Task: estimate the r²SCAN result for Zn4SSe3 (P3m1).
Answer: computed minimum direct band gap 1.966 eV

Task: estimate the B3LYP result for strontium lead tin oxide (SrPbSn₂O₆) (Pmm2) (lattice parameters set to BaPbSn₂O₆ values).
Answer: computed minimum direct band gap 3.329 eV

Q: What does HSE give for rock salt magnesium oxide (uniaxial strain ∥ [110]: +1.5%)?
A: The computed minimum direct band gap is 6.034 eV.
Experimentally, unstrained MgO (magnesia, Fm-3m) has a band gap of 7.8 eV.

Q: What does GW (G0W0 from PBE) give for Li₂GeTeO₆ (R3)?
A: The computed minimum direct band gap is 3.516 eV.
Experimentally, Li2GeTeO6 (R3) has a band gap of 4.65 eV (powder, diffuse reflectance).

Task: estimate the HSE06@PBE result for Hf₃Si₃N₈ (Pm).
Answer: computed minimum direct band gap 3.517 eV

Task: estimate the GGA-PBEsol result for a nanosheet of GeS (germanium monosulfide) (lattice parameters set to GeSe values).
Answer: computed minimum direct band gap 1.511 eV

Task: estimate the PBE0 result for Ga4P2AsSb (P-42m).
Answer: computed minimum direct band gap 1.572 eV

Task: estimate the r2SCAN+D3(BJ) result for rubidium thallium bismuth oxide (RbTlBi₂O₄) (C2).
Answer: computed minimum direct band gap 2.406 eV

Task: estimate the PBE0@PBE result for Cs₂S₃ (dicesium trisulfide) (Cmc2₁) (lattice parameters set to Cs₂Se₃ values).
Answer: computed minimum direct band gap 3.263 eV

Q: What does HSE give for ordered Al₀.₅In₀.₅N (R3̄m)?
A: The computed minimum direct band gap is 3.579 eV.
As measured, Al0.5In0.5N (alloy, wurtzite, P63mc) has an optical gap of 2.56 eV (film, sputtered on sapphire, degenerate n-type 10^20-10^21 cm-3, Burstein-Moss shifted).

Q: What does GW (G0W0 from LDA) give for half-Heusler lithium zinc arsenide (F4̄3m)?
A: The computed minimum direct band gap is 1.220 eV.
As measured, LiZnAs (F-43m) has a band gap of 1.5 eV (direct).

Task: estimate the HSE06@PBE result for SnGe3Si2N8 (Pm).
Answer: computed minimum direct band gap 3.621 eV

Task: estimate the HSE06@PBE result for orthorhombic stannous fluoride (uniaxial strain ∥ [100]: -2%).
Answer: computed minimum direct band gap 4.854 eV

Q: What does GW (G0W0 from PBE) give for ordered In₀.₅Al₀.₅P (P4̄m2) (+2% (001) biaxial strain, out-of-plane dimension fixed)?
A: The computed minimum direct band gap is 1.993 eV.
Measurements on In0.5Al0.5P (alloy, F-43m) find a smallest direct gap of 2.69 eV (film, 5 K).

Q: What does r²SCAN give for a sheet of GeBi2Te4 (remark: doubtful)?
A: The computed minimum direct band gap is 1.339 eV.

Task: estimate the GW (G0W0 from PBE) result for ordered Ga₀.₅Al₀.₅P₀.₂₅As₀.₇₅ (Cm).
Answer: computed minimum direct band gap 1.893 eV

Task: estimate the LDA result for laurionite (HPbOCl) ([001]–[010] shear strain: +2.25%).
Answer: computed minimum direct band gap 3.204 eV

Q: What does HSE06@PBE give for gallium aluminum nitride (Ga₅AlN₆) (R3) (uniaxial strain ∥ [0001]: +1.6%)?
A: The computed minimum direct band gap is 3.175 eV.

Task: estimate the GW (G0W0 from PBE) result for 4H-silicon carbide (P6₃mc) (under biaxial strain of -1% in the (112̄0) plane).
Answer: computed minimum direct band gap 4.298 eV
Experiment gives unstrained SiC (3C, F-43m) a smallest direct gap of 6.0 eV (298 K).

Q: What does WC give for high quartz (silica)?
A: The computed minimum direct band gap is 5.958 eV.
As measured, SiO2 (P42/mnm) has an optical gap of 8.75 eV (single crystal, 290 K, optical absorption threshold).

Q: What does PBE0@PBE give for ordered YIn₀.₅Ga₀.₅O₃ (P6̄m2) (uniaxial strain ∥ [112̄0]: +2%)?
A: The computed minimum direct band gap is 4.974 eV.

Q: What does HSE give for cubic strontium titanate (under biaxial strain of -0.5% in the (001) plane)?
A: The computed minimum direct band gap is 3.640 eV.
In the lab, unstrained SrTiO3 (Pm-3m) shows a smallest direct gap of 3.85 eV (spectroscopic ellipsometry at room temperature).

Q: What does HSEsol give for ordered Hf₀.₅Zr₀.₅S₂ (P3̄m1) (under biaxial strain of -1.6% in the (0001) plane)?
A: The computed minimum direct band gap is 2.348 eV.

Q: What does r2SCANh give for aluminum indium oxide (AlInO₃) (R3c)?
A: The computed minimum direct band gap is 3.945 eV.